At the r2SCAN+rVV10 level, Sc4O (Cmce) shows a volume of 19.2 Å³/atom.

According to r2SCAN+U, LaBiCrO6 (Cc) has a volume of 14.0 Å³/atom.

According to HSE06, monoclinic Ga4HgP4Se (Cm) has a volume of 21.8 Å³/atom.

At the r2SCAN+rVV10 level, Ag2GeTe2Se (Cmc21) shows a volume of 28.8 Å³/atom.

According to r2SCAN, monoclinic ThCu2Ba2S5 (C2/m) has a volume of 24.0 Å³/atom. Experiment gives it a volume of 23.49 Å³/atom (100 K, diffraction).

At the r2SCAN level, tetragonal NiFe8 (I4/mmm) shows a volume of 11.6 Å³/atom.

According to r2SCAN, hexagonal Ga2FeHf6 (P-62m) has a volume of 19.1 Å³/atom.

At the r2SCAN level, cubic spinel Zn2GeO4 shows a volume of 10.3 Å³/atom. In experiments on Zn2GeO4 (R-3), the volume is 13.41 Å³/atom (diffraction).

According to r2SCAN+rVV10, BaInAs (Pnma) has a volume of 31.6 Å³/atom.

According to r2SCAN+U, monoclinic MnBa3Sb2O9 (C2/c) has a volume of 14.8 Å³/atom.

According to r2SCAN, monoclinic ScO2 (C2/m) has a volume of 10.5 Å³/atom.

At the r2SCAN+rVV10 level, orthorhombic PdSe2 shows a volume of 21.9 Å³/atom. Experimentally, it has a volume of 21.20 Å³/atom (diffraction).

According to HSEsol, monoclinic GaZnAgTe3 (Cm) has a volume of 29.1 Å³/atom.

At the r2SCAN level, tetragonal Zr2N (P4_2/mnm) shows a volume of 16.1 Å³/atom.

According to r2SCAN, tetragonal Y5SeS4 (I4/m) has a volume of 21.7 Å³/atom.

At the HSE06 level, monoclinic Cu2CeTl2S4 (C2/m) shows a volume of 23.1 Å³/atom.

According to r2SCAN, trigonal Nb2Tl4O7 (P-3m1) has a volume of 20.5 Å³/atom.

According to r2SCAN, orthorhombic HfAs2 (Pnma) has a volume of 18.8 Å³/atom.

According to HSE06+D3, orthorhombic BiSbSe3 (Pnma) has a volume of 26.0 Å³/atom.

At the r2SCAN+U level, monoclinic V2ZnSrO7 (P2_1/c) shows a volume of 13.3 Å³/atom.

According to r2SCAN, Hf2SnC MAX phase (P63/mmc) has a volume of 17.3 Å³/atom.

According to r2SCAN, monoclinic SnCdSbP (Cc) has a volume of 29.8 Å³/atom.

According to r2SCAN, rock-salt ThC (Fm-3m) has a volume of 19.3 Å³/atom.

According to r2SCAN+rVV10, Bi2Ge2Se5 (P-3m1) has a volume of 25.9 Å³/atom.

According to PBEsol, orthorhombic Zn3Y2 (Cmcm) has a volume of 20.6 Å³/atom.

According to r2SCAN+rVV10, La4Bi3Te (I4/mmm) has a volume of 35.7 Å³/atom.

According to r2SCAN, tetragonal Rh4Mn (I4/m) has a volume of 13.7 Å³/atom.

At the r2SCAN level, LaCo3Ga2 (P6/mmm) shows a volume of 15.5 Å³/atom.

According to r2SCAN, Zn5SeS4 (I-4m2) has a volume of 20.2 Å³/atom.

According to PBEsol, trigonal Ti6C5 (P-3m1) has a volume of 10.8 Å³/atom.

At the r2SCAN+rVV10 level, monoclinic SrBa2Sb2 (P2_1/c) shows a volume of 43.6 Å³/atom.

According to PBEsol, tetragonal BiAu4Mg5 (P4/mmm) has a volume of 19.1 Å³/atom.